DFT results

ordered Hg0.5Cd0.5Te in Cmmm, (100) face by r2SCAN+rVV10 -> specific surface energy 0.27 J m⁻²
Ga6GeAs4Se5 in Imm2 by r2SCAN -> G-modulus 32 GPa, modulus of elasticity in tension 79 GPa
ZnAl5 in P63/mmc by r2SCAN -> bulk modulus K 93 GPa
InGa3N4 in Cm by HSE06 -> calculated smallest direct gap 2.18 eV [expt.: InGa3N4 (alloy, P63mc): band gap 2.55 eV (film, 105 nm, 295 K, optical transmission)]
Pt4TeSe4 in P-3m1 by vdW-DF3-opt2 -> calculated E_gap 0.00 eV
wurtzite aluminum nitride, temperature: 300 by Boltzmann equation in the hybrid HSE06 -> κl,avg (HSE06, T = 300 K) 332.8 W/m-K, smallest principal value of the HSE06 BTE lattice thermal conductivity tensor at room temperature 311.59 W/m-K, lattice thermal conductivity anisotropy ratio κ_max/κ_min at room temperature (BTE, HSE06) 1.10, average phonon linewidth as a percentage of frequency at room temperature from a BTE calculation at the HSE06 level 0.19 %, proportion of lattice thermal conductivity due to interband phonon tunnelling at room temperature (Boltzmann transport, HSE06) 0.03 % [expt.: thermal conductivity 285 W/(m K) (300 K)]
In2GaAlSiTe4 in P1 by r2SCAN -> E_f -0.38 eV/atom
Ni3O4 in C2/m by r2SCAN+U -> bulk modulus K 189 GPa
Pb2Mn3O8 in P213 by r2SCAN -> E_f -1.73 eV/atom
zirconium germanate in I41/amd, temperature: 300 by Boltzmann equation in PET-MAD, on a structure that the potential relaxed and DFT didn't -> off-diagonal fraction κOD/κL at room temperature (phonon Boltzmann transport, MLFF) 3.03 %, 4ph share of the total scattering rate of heat-carrying phonons at room temperature (phonon BTE with an ML potential) 4.4 %, Λ at κ_cum/κL = 0.5 (MLP-based phonon BTE, 300 K) 38.3 nm, κ_lat (a axis, 300 K, MLIP-BTE) 14.27 W/m-K, MLIP-based phonon thermal conductivity in the b direction at room temperature from Boltzmann transport theory 14.27 W/m-K, lattice thermal conductivity along the c axis at room temperature (BTE, MLIP) 19.80 W/m-K
Tb3PS2 in Immm by r2SCAN -> mean atomic volume 21.9 Å3/atom
Tl2Si2O5 in Fm-3m by G0W0 with spin-orbit coupling -> calculated E_gap 5.40 eV
ScAl13N14 in P3 by r2SCAN -> hydrostatic piezoelectric coefficient dh 1.4 pC/N, algebraically smallest principal piezoelectric strain constant under a polar-axis field -2.6 pC/N, maximum shear piezoelectric coefficient 7.7 pC/N, k²_max (thickness-shear mode) 8.2 %
ordered Mg0.2Zn0.8O in P3m1 by HSE06 -> calculated smallest direct gap 2.72 eV [expt.: Mg0.2Zn0.8O (alloy, Fm-3m): smallest direct gap 4.73 eV (film, abstract says band gap)]
HgTc2O8 in P-3 by G0W0 with the Bethe-Salpeter equation (from r2SCAN) -> energy of the lowest-lying direct excitonic state at the G₀W₀+BSE level 3.19 eV, first singlet exciton binding energy using G0W0 levels 1.31 eV
MoOF4 in I4, (130) surface by r2SCAN -> specific surface energy 0.06 J m⁻²
NaLa2Ga3GeAs4O2 in P3m1 by HSE06 -> magnetization M 0.00 μ_B/atom
Na2YScSeS3 in R3m, (01-15) face by r2SCAN -> specific surface energy 0.59 J m⁻²
V2NH in P-3m1 by PBEsol -> calculated E_gap 0.00 eV
double perovskite bismuth iron chromium oxide by r2SCAN (remark: with spin-orbit coupling) -> formation energy with respect to competing phases 31 meV atom⁻¹
Ca3Mn2W2O12 in P1 by HSE06, on the structure from r2SCAN+U, of the electrons alone, at long wavelengths -> refractive index anisotropy (Δn) 0.184, refr. index 2.205
CaNd3Te4 in R-3m by r2SCAN -> lowest of the three principal plasma energies 2.27 eV, ratio of the second-largest to the largest principal plasma energy 1, flat-surface solar absorptance 49 %, visible light transmittance of a film 200 nm thick 12 %, plasmonic FOM (−Re ε/Im ε) at 555 nm 0.00, spectral reflectance at 555 nm 7 %
Pr3Th4N7 in R3, (12-32) face by r2SCAN -> specific surface energy 1.13 J m⁻²
Au3InO6 in R-3m by r2SCAN -> calculated E_gap 1.88 eV